Calculations on CsPdBr₃ [Pm3̄m] with optB86b-vdW yield a V/N of 28.9 Å3/atom.
With r2SCAN+U, we obtain for CrTiO₃ [Cc] a ΔHf of -2.75 eV atom⁻¹.
Calculations on iron disilicide [Fm3̄m] with DFT (PBE) yield a V/N of 13.0 Å3/atom. Measurements on FeSi2 (P4/mmm) find a volume of 12.88 Å³/atom (diffraction).
With r2SCAN+U, we obtain for Fr₃NiCl₅ [Cmcm] a net spin moment of 0.00 Bohr magnetons per atom.
Calculations on Y₃Ir₂ [P4/mbm] with r2SCAN meta-GGA yield a density of 9.48 g/cc, an energy above the convex hull of competing phases of 76 meV/atom, a cohesion energy of 6.08 eV atom⁻¹ and a total density of states (TDOS) at EF of 0.60 per eV per atom.
With r2SCAN meta-GGA, we obtain for TiFeBe₄ [P6̄m2] a ΔHf of -0.14 eV atom⁻¹.
With r2SCAN meta-GGA, we obtain for CsNaCdO₂ [C2/m] a density of 5.12 g/cc, an energy above the convex hull of competing phases of -6 meV/atom and a cohesion energy of 3.00 eV atom⁻¹.
With HSE06 hybrid DFT, we obtain for LiZnAsO₃ [P1̄] a calculated lowest direct bandgap of 4.82 eV.
Calculations on CoGa₂ [P4/mmm] with r2SCAN meta-GGA yield a shear modulus G of 72 GPa.
With r2SCAN meta-GGA, we obtain for Mg₃Ni₂Cu₃Sb₃ [P3m1] a V/N of 17.5 Å3/atom.
Calculations on nitrate of potash [Pccn] with DFT (PBE) yield a ΔHf of -0.99 eV atom⁻¹. When KNO3 (Pnma) is measured, the formation enthalpy is -494.5 kJ/mol (298.15 K, National Bureau of Standards evaluation of thermochemical measurements).
With HSE06 hybrid DFT, we obtain for potassium palladium(II) chloride [P4/mmm] a calculated band gap of 3.09 eV. When K2PdCl4 (P4/mmm) is measured, the optical gap is 1.83 eV (single crystal, 8 K, optical absorption).
With r2SCAN meta-GGA, we obtain for SrMgSn [F4̄3m] a density of 3.79 g/cc and a cohesion energy of 2.77 eV atom⁻¹.
With optB86b-vdW, we obtain for KSbSe₂ [C2/c] a density of 4.11 g/cc and an energy above the convex hull of competing phases of 8 meV/atom.
With r2SCAN+U, we obtain for iron monoxide [I4/m] a calculated lowest direct bandgap of 1.89 eV.
With r2SCAN meta-GGA, we obtain for Ti₄NiSb₄ [C2/m] a density of 6.75 g/cc, a cohesion energy of 4.26 eV atom⁻¹ and a total density of states (TDOS) at EF of 0.62 per eV per atom.
Calculations on potassium perbromate [I4₁/a] with HSE06 hybrid DFT yield a calculated band gap of 5.59 eV.
With DFT (PBE), we obtain for trichromium dicarbide [Cmcm] a ΔHf of -0.09 eV atom⁻¹. In experiments on Cr3C2 (orthorhombic, Pnma), the formation enthalpy is -87.8 kJ/mol, or -0.182 eV/atom (298 K).
Calculations on YMgNiAl3 [Cmcm] with DFT (PBE) yield a V/N of 18.3 Å3/atom.
With a study of an altermagnet's splitting in HSE06 (with r2SCAN+U's k-mesh correction), we obtain for bismuth iron oxide [Ima2] (remark: from a coarse k-mesh) a mean AM spin splitting at the HSE06 level of 0.065 eV.
Calculations on Li₇Ni₄Si₄ [P4̄3m] (NM calculation) with r2SCAN meta-GGA yield a ΔHf of -0.30 eV atom⁻¹.
With r2SCAN+U, we obtain for iron(III) oxide-hydroxide [Cc] a ΔHf of -1.33 eV atom⁻¹. Experiment gives FeO(OH) (goethite (α), Pnma) a formation enthalpy of -134.27 kcal/mol (298 K).
Calculations on CsAgAu₂S₂ [C2/m] with HSE06 hybrid DFT yield a calculated band gap of 2.32 eV.
Calculations on Zr₂V₃Fe [P6₃/mmc] with r2SCAN meta-GGA yield a V/N of 16.2 Å3/atom.
With r2SCAN meta-GGA, we obtain for triiron boride [Cmcm] a ΔHf of -0.17 eV atom⁻¹.
With r2SCAN meta-GGA, we obtain for Cs8Co2S5Br3 [Cm] a calculated band gap of 0.67 eV.
Calculations on MgAlPTe [P3m1] with r2SCAN meta-GGA yield a ΔHf of -0.71 eV atom⁻¹.
Calculations on CdNiCo₃O₈ [R3̄m] with r2SCAN+U (remark: the magnetic order is undecided) yield a largest local moment of 1.61 μ_B, a saturation magnetic polarisation Js of 0.08 T and an energy by which FM order is favored over the best competing order of -39 meV per magnetic atom.
With r2SCAN meta-GGA, we obtain for PbSnAs₂ [P3m1] a net spin moment of 0.00 Bohr magnetons per atom.
With r2SCAN meta-GGA, we obtain for La2MgAl2 [Cmmm] a largest local moment of 0.03 μ_B, a saturation magnetic polarisation Js of 0.02 T, a spin polarization ratio at the Fermi energy (absolute value) of 15 % and an energy by which FM order is favored over the best competing order of 0.3 meV per magnetic atom.
Calculations on SrThZn₄Si₄ [P4/mmm] with r2SCAN+rVV10 yield a net spin moment of 0.00 Bohr magnetons per atom.
Calculations on Ti2OsPd [Fm-3m] with DFT (PBE) yield a V/N of 15.3 Å3/atom.